HSE06@PBE predicts that K2TaNbO6 (Pm) has a computed minimum direct energy gap of 4.122 eV.

WC gives ZnBa2H6 (#139) a computed minimum direct energy gap of 2.387 eV.

HSE03 gives a free-standing 2D crystal of SnZrSSe3 (uniaxial strain of +3.6% parallel to the shortest primitive vector) (remark: doubtful: the gap is so narrow that the bands may be crossed or inverted) a computed minimum direct energy gap of 0.607 eV.

HSE06@PBE predicts that MoWSe4 (#51) has a computed minimum direct energy gap of 1.584 eV. Experimentally, MoWSe4 (alloy, P63/mmc) has a smallest direct gap of 1.56 eV (optical absorption at room temperature).

PBE0 gives B4N3As (#187) (remark: doubtful) a computed minimum direct energy gap of 0.960 eV.

GW (G0W0 from PBE) gives ScAl3O6 (Pm) a computed minimum direct energy gap of 5.726 eV.

HSE06@PBE predicts that ZnSO4 (#216) has a computed minimum direct energy gap of 6.205 eV.

r2SCAN predicts that Y2SSe2 (#187) has a computed minimum direct energy gap of 1.968 eV.

PBE gives zincblende CdTe (#216) a computed minimum direct energy gap of 0.580 eV. Measurements on it find a band gap of 1.44 eV (298 K).

HSE06@PBE predicts that BePbS2 (#156) has a computed minimum direct energy gap of 1.599 eV.

GFN1-xTB (tight binding) gives Mo2SeS3 (#156) ((0001) plane strained biaxially by +1.6%) (remark: doubtful: it relaxed to a cell whose proportions differ from the given one's by over 8%) a computed minimum direct energy gap of 0.789 eV.

HSE06@PBE predicts that hexagonal La2O3 (#164) (-1.5% axial strain in the [1-100] direction) has a computed minimum direct energy gap of 5.793 eV. Measurements on La2O3 (C-form, Ia-3) find an optical gap of 5.6 eV (film, onset of strong absorption, UV absorption edge).

HSE06@PBE gives Zn2GeSiN4 (#4) a computed minimum direct energy gap of 4.183 eV.

LDA predicts that ZnMgCl4 (#12) ((100) plane strained biaxially by +1.2%) has a computed minimum direct energy gap of 4.087 eV.

HSE06@PBE predicts that SnGeO4 (#31) ((010) plane strained biaxially by +2%) has a computed minimum direct energy gap of 2.006 eV.

HSE03 predicts that In2S3 (R-3) has a computed minimum direct energy gap of 1.162 eV. In the lab, In2S3 (β, I41/amd) shows a smallest direct gap of 2.03 eV (300 K, optical).